Ni2Al (space group Cmc21), at 2.5 GPa by r2SCAN-L -> calculated Eg 0.00 eV
Ti2GaP (space group R-3m, #166) by DFT (LDA) -> calculated Eg 0.00 eV
SnHgS2 (space group P3m1, #156), uniaxially strained by +0.5% along [11-20] by r2SCAN+SOC (remark: doubtful: it relaxed to a cell whose proportions differ from the given one's by over 8%) -> calculated Eg 0.33 eV
HfNb (space group P21/m) by TPSS -> calculated Eg 0.00 eV [measured: HfNb (phase not stated): band gap 0 eV (a metal, no gap)]
CrB-type YSi (space group Cmcm), -1.5% uniaxial strain along [010] by DFT-PBEsol -> calculated Eg 0.00 eV [measured: unstrained YSi (Cmcm): band gap 0 eV (metallic, no gap)]
ZnGaAl (space group F-43m, #216) by DFT (r2SCAN) -> calculated Eg 0.00 eV
V3Mn2Fe (space group P4/mmm) by DFT (r2SCAN) (remark: doubtful) -> calculated Eg 0.00 eV
NbRhPb (space group F-43m, #216) by PBEsol+DMFT -> calculated Eg 0.81 eV
Ba2SrMg2As4 (space group C2/m) by PBEsol+D3(BJ) -> calculated Eg 0.00 eV
GeSi2C2Sn (space group P3m1, #156), applied [1-100]–[11-20] shear of +5.4% by hybrid DFT (HSE06) -> calculated Eg 0.00 eV
Hg3Al3S3IBr2 (space group P31m, #157) by DFT-PBEsol -> calculated Eg 0.85 eV
ZnTe (space group F-43m), at 4 GPa by hybrid DFT (HSE06) -> calculated Eg 2.60 eV [measured: ZnTe (cubic, F-43m) at ambient pressure: band gap 2.25 eV (300 K)]
palladium(II) selenite (space group P21/m, #11), (001)-plane biaxial strain: -0.8% by DFT (LDA) -> calculated Eg 0.88 eV [measured: PdSeO3 (P21/m): optical gap 2.71 eV (nanostructure, 2 layers, UV-vis absorption)]
InAlSb2 (space group P-4m2, #115), (001) plane strained biaxially by +2%, remaining dimensions unchanged by r2SCAN+D3(BJ) -> calculated Eg 0.69 eV
Zr3Bi (space group P63/mmc, #194) by hybrid DFT (HSE06) -> calculated Eg 0.00 eV [measured: Zr3Bi (phase not stated): band gap 0 eV (a metal, no gap)]
Na2MgHgF6 (space group R3, #146), uniaxially strained by -0.5% along [1-100] by evGW0@r2SCAN -> calculated Eg 7.10 eV
beta-Si3N4 (space group P63/m) by hybrid DFT (HSE06) -> calculated Eg 5.79 eV [measured: Si3N4 (amorphous): band gap 5.0 eV (stoichiometric)]
AuSn2 (space group Pnnm, #58) by AM05 -> calculated Eg 0.00 eV [measured: AuSn2 (Pbca): band gap 0 eV (a metal, no gap)]
ZnBeSe2 (space group I-42d, #122) by SG4 -> calculated Eg 2.52 eV
Sr2MoH2 (space group Fmmm, #69) by HISS -> calculated Eg 0.00 eV
Rb2CdF6 (space group Fm-3m, #225) by rSCAN (remark: doubtful: a missing or small moment may come from starting with too little spin, or none) -> calculated Eg 0.00 eV
MnRuNiGa (space group I-4m2, #119) by hybrid DFT (HSE06) -> calculated Eg 0.00 eV
dicalcium germanate (space group Ama2, #40) by PBE0 -> calculated Eg 6.00 eV
InGaAl2O6 (space group R-3, #148), uniaxially strained by +1% along [0001] by DFT (r2SCAN) -> calculated Eg 3.88 eV